{"compound": "CaLa2PbO6", "space_group": "R-3", "method": "GGA-PBEsol", "V/N [Å³/atom]": 15.4}
{"compound": "NaAc2FeSe6", "space_group": "Fm-3m, No. 225", "method": "r²SCAN", "V/N [Å³/atom]": 25.1}
{"compound": "BaAgAsS4", "space_group": "I-4", "method": "GGA-PBEsol", "remark": "doubtful: it relaxed to a cell whose proportions differ from the given one's by over 8%", "V/N [Å³/atom]": 28.9}
{"compound": "Mg2PN3", "space_group": "Cmc21", "system": "+2.4% uniaxial strain along [010]", "method": "GGA-PBEsol", "V/N [Å³/atom]": 10.9, "measured": "unstrained Mg2PN3 (Cmc21): volume 10.87 Å³/atom (diffraction)"}
{"compound": "Sr2HfPtO6", "space_group": "Fm-3m, No. 225", "system": "2.5 GPa", "method": "GGA-PBEsol", "V/N [Å³/atom]": 12.8}
{"compound": "Cu2NiSn", "space_group": "P4/mmm, No. 123", "system": "ε_[110] = -4.5%, uniaxial", "method": "CHGNet 0.3.0 (machine-learned potential)", "V/N [Å³/atom]": 13.7, "measured": "unstrained Cu2NiSn (Fm-3m): volume 13.26 Å³/atom (diffraction)"}
{"compound": "3R-CuAlO2", "system": "ε_[0001] = -2%, uniaxial", "method": "LDA", "V/N [Å³/atom]": 9.6, "measured": "unstrained CuAlO2 (R-3m): volume 10.04 Å³/atom (diffraction)"}
{"compound": "Si6CSn4Ge", "space_group": "P1, No. 1", "system": "(010) plane strained biaxially by -1%", "method": "GGA-PBEsol", "V/N [Å³/atom]": 21.9}
{"compound": "MgAg2TeSe4", "space_group": "Imma, No. 74", "system": "ordered, space group Imma, 46% unlike pairs", "method": "GGA-PBEsol", "V/N [Å³/atom]": 21.6}
{"compound": "EuSe2", "space_group": "Immm, No. 71", "method": "r²SCAN", "V/N [Å³/atom]": 27.5}
{"compound": "stannite Cu2CdSnSe4", "space_group": "I-42m, No. 121", "system": "ε_[100] = -2%, uniaxial", "method": "vdW-DF", "V/N [Å³/atom]": 27.7, "measured": "unstrained Cu2CdSnSe4 (I-42m): volume 24.26 Å³/atom (diffraction)"}
{"compound": "Rb2TaBr2I4", "space_group": "I4/mmm, No. 139", "method": "r²SCAN", "V/N [Å³/atom]": 39.5}
{"compound": "Fe2Ga2O5", "space_group": "P-3m1, No. 164", "system": "ferromagnetic", "method": "rVV10", "V/N [Å³/atom]": 11.4}
{"compound": "C6H2Ga2Cl2O4", "space_group": "P-1, No. 2", "method": "rVV10", "V/N [Å³/atom]": 13.0}
{"compound": "In3As2Sb", "space_group": "Immm, No. 71", "method": "PET-OMAD-S (machine-learned potential)", "V/N [Å³/atom]": 24.2}
{"compound": "CaRuCoO6", "space_group": "P-31m, No. 162", "method": "GGA-PBEsol", "V/N [Å³/atom]": 11.8}
{"compound": "Hf4SnS5Se5", "space_group": "P3m1, No. 156", "method": "HSE06+D3", "V/N [Å³/atom]": 24.3}
{"compound": "GaBiSe2", "space_group": "R-3m, No. 166", "method": "MACE-MPA-0 (machine-learned potential)", "V/N [Å³/atom]": 27.5}
{"compound": "PdAg3Au3In5", "space_group": "P3m1", "method": "PET-OMat-S (machine-learned potential)", "V/N [Å³/atom]": 22.6}
{"compound": "ordered Y2Si2.5Ge0.5", "space_group": "C2/m, No. 12", "system": "ε_[001] = -0.5%, uniaxial", "method": "r²SCAN", "V/N [Å³/atom]": 20.2}
{"compound": "InF", "space_group": "Fm-3m, No. 225", "method": "LDA", "V/N [Å³/atom]": 18.8}
{"compound": "Ti2NbMn3", "space_group": "P4/mmm, No. 123", "system": "ε_[001] = -1.5%, uniaxial", "method": "r²SCAN", "V/N [Å³/atom]": 13.3}
{"compound": "In2CO", "space_group": "R-3m, No. 166", "system": "(0001) plane strained biaxially by -0.8%", "method": "GGA-PBEsol", "V/N [Å³/atom]": 14.5}
{"compound": "Sc4PSe3", "space_group": "I4/mmm, No. 139", "method": "GGA-PBEsol", "V/N [Å³/atom]": 19.3}